First-principles data

formula & symmetry & theory & remark & result & experiment \\
\hline
EuPb$_4$Sb$_3$O$_{13}$ & Cm, no. 8 & r2SCAN shifted to the HSE06 gap & - & refractive index n (λ → ∞) 2.06; ion-clamped dielectric constant 4.26; 589 nm refractive index 2.12; birefringence in the long-wavelength limit 0.015; birefringence Δn at 589 nm 0.022; direct absorption onset at α = 1 μm⁻¹ 2.92 eV & - \\
MgAs$_2$Se$_4$ & R$\bar{3}$m, no. 166 & r2SCAN+rVV10 shifted to the HSE06 gap & - & refractive index n (λ → ∞) 4.02; ion-clamped dielectric constant 16.1; 589 nm refractive index 5.34; birefringence in the long-wavelength limit 0.416; birefringence Δn at 589 nm 1.286; direct absorption onset at α = 1 μm⁻¹ 1.49 eV & - \\
CuYSe$_2$ & P1, no. 1 & r2SCAN shifted to the HSE06 gap & - & refractive index n (λ → ∞) 2.72; ion-clamped dielectric constant 7.39; 589 nm refractive index 3.12; birefringence in the long-wavelength limit 0.131; birefringence Δn at 589 nm 0.152; direct absorption onset at α = 1 μm⁻¹ 2.18 eV & - \\
dibasic sodium phosphate & P2$_1$/c, no. 14 & r2SCAN shifted to the HSE06 gap & - & refractive index n (λ → ∞) 1.51; ion-clamped dielectric constant 2.29; 589 nm refractive index 1.52; birefringence in the long-wavelength limit 0.050; birefringence Δn at 589 nm 0.051; Abbe number 80 & Na2HPO4 (P21/m): refractive index = 1.483 (at 589 nm, least principal value) \\
NiScGaO4 & Imma & r2SCAN+U shifted to the HSE06 gap & - & refractive index n (λ → ∞) 1.97; ion-clamped dielectric constant 3.88; 589 nm refractive index 2.01; birefringence in the long-wavelength limit 0.033; birefringence Δn at 589 nm 0.035; Abbe number 36 & - \\
C$_5$H$_5$Cl$_2$CuNO & P2$_1$/c, no. 14 & r2SCAN+rVV10 shifted to the HSE06 gap & - & refractive index n (λ → ∞) 1.80; ion-clamped dielectric constant 3.24; 589 nm refractive index 1.86; birefringence in the long-wavelength limit 0.209; birefringence Δn at 589 nm 0.210; Abbe number 14 & - \\
stannous telluride & Pnma, no. 62 & r2SCAN+rVV10 shifted to the HSE06 gap & - & refractive index n (λ → ∞) 4.42; ion-clamped dielectric constant 19.6; 589 nm refractive index 5.71; birefringence in the long-wavelength limit 0.561; birefringence Δn at 589 nm 0.717; direct absorption onset at α = 1 μm⁻¹ 1.15 eV & SnTe (Fm-3m): refractive index = 6.5 (at 1000 nm, 298 K), electronic permittivity = 45 \\
TlCd$_3$C$_4$O$_{12}$ & R32, no. 155 & r2SCAN shifted to the HSE06 gap & - & refractive index n (λ → ∞) 2.19; ion-clamped dielectric constant 4.81; 589 nm refractive index 1.87; birefringence in the long-wavelength limit 0.386; birefringence Δn at 589 nm 0.193; direct absorption onset at α = 1 μm⁻¹ 1.22 eV & - \\
CsPaMoO6 & Imma & r2SCAN shifted to the HSE06 gap & - & refractive index n (λ → ∞) 2.18; ion-clamped dielectric constant 4.75; 589 nm refractive index 2.31; birefringence in the long-wavelength limit 0.019; birefringence Δn at 589 nm 0.041; direct absorption onset at α = 1 μm⁻¹ 3.19 eV & - \\
Fe2SnCl6 & C2/m & r2SCAN+U shifted to the HSE06 gap & - & refractive index n (λ → ∞) 2.00; ion-clamped dielectric constant 4.02; 589 nm refractive index 2.08; birefringence in the long-wavelength limit 0.010; birefringence Δn at 589 nm 0.013; Abbe number 17 & - \\
Rb5PTe & P4/mmm & r2SCAN+rVV10 shifted to the HSE06 gap & - & refractive index n (λ → ∞) 2.27; ion-clamped dielectric constant 5.15; 589 nm refractive index 2.55; birefringence in the long-wavelength limit 0.014; birefringence Δn at 589 nm 0.130; direct absorption onset at α = 1 μm⁻¹ 1.01 eV & - \\
RhAgSe$_2$ & P6$_3$/mmc, no. 194 & r2SCAN shifted to the HSE06 gap & - & refractive index n (λ → ∞) 3.45; ion-clamped dielectric constant 11.9; 589 nm refractive index 4.30; birefringence in the long-wavelength limit 0.053; birefringence Δn at 589 nm 0.943; direct absorption onset at α = 1 μm⁻¹ 1.55 eV & - \\
cadmium monouranate & R$\bar{3}$m, no. 166 & r2SCAN shifted to the HSE06 gap & - & refractive index n (λ → ∞) 2.38; ion-clamped dielectric constant 5.66; 589 nm refractive index 2.50; birefringence in the long-wavelength limit 0.022; birefringence Δn at 589 nm 0.024; Abbe number 14 & - \\
MoNpNa$_2$O$_6$ & P2$_1$/c, no. 14 & r2SCAN shifted to the HSE06 gap & - & refractive index n (λ → ∞) 2.60; ion-clamped dielectric constant 6.76; 589 nm refractive index 3.45; birefringence in the long-wavelength limit 0.085; birefringence Δn at 589 nm 1.200; direct absorption onset at α = 1 μm⁻¹ 1.74 eV & - \\
barium zirconium trisulfide & P6$_3$/mmc, no. 194 & r2SCAN+rVV10 shifted to the HSE06 gap & - & refractive index n (λ → ∞) 2.96; ion-clamped dielectric constant 8.76; 589 nm refractive index 2.24; birefringence in the long-wavelength limit 0.057; birefringence Δn at 589 nm 0.706; direct absorption onset at α = 1 μm⁻¹ 0.68 eV & - \\
URbCsO$_4$ & I4mm, no. 107 & r2SCAN shifted to the HSE06 gap+SOC & - & refractive index n (λ → ∞) 1.86; ion-clamped dielectric constant 3.47; 589 nm refractive index 1.90; birefringence in the long-wavelength limit 0.018; birefringence Δn at 589 nm 0.001; Abbe number 27 & - \\
Na$_3$B$_5$O$_8$S & P2$_1$/c, no. 14 & r2SCAN shifted to the HSE06 gap & - & refractive index n (λ → ∞) 1.63; ion-clamped dielectric constant 2.67; 589 nm refractive index 1.65; birefringence in the long-wavelength limit 0.054; birefringence Δn at 589 nm 0.056; Abbe number 47 & - \\
AlGa$_2$BiS$_6$ & C2/c, no. 15 & r2SCAN shifted to the HSE06 gap+SOC & - & refractive index n (λ → ∞) 2.65; ion-clamped dielectric constant 7.00; 589 nm refractive index 3.11; birefringence in the long-wavelength limit 0.237; birefringence Δn at 589 nm 0.375; direct absorption onset at α = 1 μm⁻¹ 2.08 eV & - \\
EuBr$_3$·6H$_2$O & P2/c, no. 13 & r2SCAN+rVV10 shifted to the HSE06 gap & - & refractive index n (λ → ∞) 1.69; ion-clamped dielectric constant 2.86; 589 nm refractive index 1.92; birefringence in the long-wavelength limit 0.068; birefringence Δn at 589 nm 0.265; direct absorption onset at α = 1 μm⁻¹ 2.20 eV & - \\
SnLiCsAs$_2$ & C2/m, no. 12 & r2SCAN+rVV10 shifted to the HSE06 gap & - & refractive index n (λ → ∞) 2.88; ion-clamped dielectric constant 8.27; 589 nm refractive index 3.04; birefringence in the long-wavelength limit 0.426; birefringence Δn at 589 nm 0.275; direct absorption onset at α = 1 μm⁻¹ 0.81 eV & - \\
cubic perovskite neodymium aluminum oxide & - & r2SCAN shifted to the HSE06 gap & 4f levels left out & refractive index n (λ → ∞) 2.02; ion-clamped dielectric constant 4.07; 589 nm refractive index 2.05; Abbe number 45; direct absorption onset at α = 1 μm⁻¹ 5.84 eV; computed offset of the absorption onset above the band gap 1.51 eV & - \\
Cu(SCN)2 & P-1 & r2SCAN+rVV10 shifted to the HSE06 gap & - & refractive index n (λ → ∞) 2.24; ion-clamped dielectric constant 5.02; 589 nm refractive index 2.73; birefringence in the long-wavelength limit 1.093; birefringence Δn at 589 nm 1.986; direct absorption onset at α = 1 μm⁻¹ 2.29 eV & - \\
ScTlFr$_2$Br$_6$ & Fm$\bar{3}$m, no. 225 & r2SCAN+rVV10 shifted to the HSE06 gap & - & refractive index n (λ → ∞) 1.89; ion-clamped dielectric constant 3.56; 589 nm refractive index 1.94; Abbe number 21; direct absorption onset at α = 1 μm⁻¹ 4.15 eV; computed offset of the absorption onset above the band gap 0.18 eV & - \\
Fr3IBr2 & P-3m1 & r2SCAN+rVV10 shifted to the HSE06 gap & - & refractive index n (λ → ∞) 1.68; ion-clamped dielectric constant 2.83; 589 nm refractive index 1.71; birefringence in the long-wavelength limit 0.003; birefringence Δn at 589 nm 0.003; Abbe number 31 & - \\
C12H8Br2N2O2Ru & Pc & r2SCAN+rVV10 shifted to the HSE06 gap & - & refractive index n (λ → ∞) 1.91; ion-clamped dielectric constant 3.65; 589 nm refractive index 1.99; birefringence in the long-wavelength limit 0.141; birefringence Δn at 589 nm 0.162; Abbe number 14 & - \\
Mn$_4$OF$_6$ & P6$_3$mc, no. 186 & r2SCAN+U shifted to the HSE06 gap & - & refractive index n (λ → ∞) 1.64; ion-clamped dielectric constant 2.69; 589 nm refractive index 1.66; birefringence in the long-wavelength limit 0.013; birefringence Δn at 589 nm 0.014; Abbe number 49 & - \\
PbBiVO5 & P-1 & r2SCAN shifted to the HSE06 gap & - & refractive index n (λ → ∞) 2.19; ion-clamped dielectric constant 4.81; 589 nm refractive index 2.27; birefringence in the long-wavelength limit 0.064; birefringence Δn at 589 nm 0.076; Abbe number 21 & - \\
ThCs$_2$Se$_3$ & C2/m, no. 12 & r2SCAN+rVV10 shifted to the HSE06 gap & - & refractive index n (λ → ∞) 2.18; ion-clamped dielectric constant 4.76; 589 nm refractive index 2.30; birefringence in the long-wavelength limit 0.048; birefringence Δn at 589 nm 0.067; Abbe number 12 & - \\
holmium tribromide & C2/m, no. 12 & r2SCAN+rVV10 shifted to the HSE06 gap & - & refractive index n (λ → ∞) 1.87; ion-clamped dielectric constant 3.49; 589 nm refractive index 1.91; birefringence in the long-wavelength limit 0.028; birefringence Δn at 589 nm 0.032; Abbe number 28 & - \\
MgCsAsO$_4$ & R$\bar{3}$, no. 148 & r2SCAN shifted to the HSE06 gap & - & refractive index n (λ → ∞) 1.65; ion-clamped dielectric constant 2.72; 589 nm refractive index 1.67; birefringence in the long-wavelength limit 0.005; birefringence Δn at 589 nm 0.005; Abbe number 56 & - \\
SnZnSi$_4$O$_{10}$ & P4/ncc, no. 130 & r2SCAN shifted to the HSE06 gap & - & refractive index n (λ → ∞) 1.75; ion-clamped dielectric constant 3.06; 589 nm refractive index 1.79; birefringence in the long-wavelength limit 0.059; birefringence Δn at 589 nm 0.057; Abbe number 29 & - \\
Cr$_3$Ca$_5$O$_{13}$ & P1, no. 1 & r2SCAN+U shifted to the HSE06 gap & - & refractive index n (λ → ∞) 2.16; ion-clamped dielectric constant 4.67; 589 nm refractive index 2.00; birefringence in the long-wavelength limit 0.156; birefringence Δn at 589 nm 0.117; direct absorption onset at α = 1 μm⁻¹ 1.26 eV & - \\